| Compound | Space group | Functional | Average volume per atom [Å³ per atom] | experiment |
|---|---|---|---|---|
| Cl4 Hg1 Mn1 | R-3m | r²SCAN+U+rVV10 | 24.2 | - |
| Ge2 Pd2 Yb1 | I4/mmm | DFT-r2SCAN | 18.4 | - |
| Sr2GaTaO6 | I4/m | DFT-PBEsol | 12.2 | volume 12.27 Å³/atom (298 K, diffraction) |
| Ir2GeSi | P21/c | DFT-PBEsol | 14.8 | - |
| Al1 Re1 Si1 | Ibam | DFT-r2SCAN | 13.4 | - |
| K1 Na1 O3 Te1 | R3c | r²SCAN+rVV10 | 16.8 | - |
| O6 Th1 Ti2 | C2/c | DFT-r2SCAN | 12.2 | volume 12.11 Å³/atom (diffraction) |
| Ni2 O6 W1 Zn1 | R3 | DFT-r2SCAN | 10.3 | - |
| Ba2 O3 Tl2 | I2₁3 | DFT-r2SCAN | 21.1 | - |
| Ga1 Li1 Zn1 | Pnma | DFT-r2SCAN | 14.9 | - |
| Cs2 O5 Zr2 | C2/m | r²SCAN+rVV10 | 20.3 | - |
| Ca1 Ge1 Zn1 | P6₃/mmc | DFT-r2SCAN | 21.6 | - |
| As2 Th1 | Pnma | DFT-r2SCAN | 24.3 | As2 Th1 (P4/nmm): volume 23.86 Å³/atom (diffraction) |
| Co2 Ti1 Zn1 | Fm-3m | DFT-r2SCAN | 12.2 | - |
| Cl6 Li2 Pb1 | R3 | r²SCAN+rVV10 | 22.6 | - |
| ordered Rb₀.₅Na₀.₅NbO₃ | P4mm | DFT-PBEsol | 12.9 | - |
| Al2 Pd1 Ru1 | Fm-3m | DFT-PBEsol | 13.4 | - |
| YCdTl2 | Fm-3m | DFT-r2SCAN | 25.7 | - |
| H1 Mg2 Rb1 Sb2 | P3m1 | DFT-PBE | 30.5 | - |
| H6 K2 Ni1 Ti1 | P4/mmm | r²SCAN+rVV10 | 11.2 | - |
| Pd5 Se1 Tl1 | P4/mmm | r²SCAN+rVV10 | 16.8 | - |
| Hf1 O6 Sn1 Sr2 | P2₁/c | DFT-r2SCAN | 13.5 | - |
| C1 N1 O1 Tl1 | Ima2 | r²SCAN+rVV10 | 17.1 | - |
| LaIrSi-type BaPtAs | - | DFT-r2SCAN | 25.8 | - |
| Au1 K1 Po1 | I4₁md | r²SCAN+rVV10 | 32.9 | - |
| Nb1 W1 | Cmme | DFT-r2SCAN | 16.8 | - |
| C2 K1 O6 Sm1 | R-3 | DFT-r2SCAN | 14.6 | - |
| ordered K₁.₅Na₁.₅As | P2₁/m | r²SCAN+rVV10 | 30.0 | - |
| SrSbSeIF | P4/nmm | r²SCAN+rVV10 | 28.5 | - |
| Os1 Sb1 Ti14 | Pm-3m | DFT-r2SCAN | 17.3 | - |
| Ba1 Br4 In2 | Pmn2₁ | r²SCAN+rVV10 | 33.2 | - |
| Au1 Li1 O2 | C2/m | DFT-r2SCAN | 11.3 | - |